NaIO3 [R3c] was studied in DFT (r2SCAN), where its maximum thickness-mode coupling k_t² for longitudinal bulk acoustic waves equals 24.4 %, its d_33,max equals 24.3 pC/N, its maximum longitudinal piezoelectric stress coefficient equals 1.02 C/m2, its maximum e31,f equals 0.31 C/m2, its maximum longitudinal piezoelectric voltage coefficient equals 275.5 mV m/N and its max. harvester FoM e31,f²/ε equals 1.2 GPa.

Within DFT (r2SCAN), ScMgCuAsP [P3m1, #156] is found to have a ρ of 4.38 g/cm^3 and an energy of cohesion of 4.07 eV atom⁻¹.

RbNaH2 [R-3m, #166] was studied in r2SCAN+rVV10, where its net magnetic moment μ equals 0.00 μB per atom.

Ca3GaN [Pm-3m, #221] was studied in DFT (r2SCAN), where its atomic volume equals 22.9 Å³/atom.

Within hybrid DFT (HSE06), (NO)(ClF2) [Cm, #8] is found to have a calculated VBM–CBM gap of 2.78 eV.

NaSn [Cmcm] was studied in DFT (r2SCAN), where its atomic volume equals 27.7 Å³/atom. When NaSn (I41/acd) is measured, the volume is 29.85 Å³/atom (295 K, diffraction).

Within r2SCAN+rVV10, without spin-orbit coupling, averaged at 300 K, MgAl2Te4 [R-3m, #166] is found to have an average hole effective mass of 1.72 m0.

Within DFT (r2SCAN), BiSb [R-3m, #166] is found to have a ρ of 8.00 g/cm^3, a decomposition energy ΔE_d (compound minus competing phases) of 27 meV/atom, an energy of cohesion of 2.40 eV atom⁻¹ and a DOS at the Fermi level of 0.09 per eV per atom. In the lab, it shows a density of 8.392 g/cm³ (284.15 K, specific gravity of Bi-Sb alloy).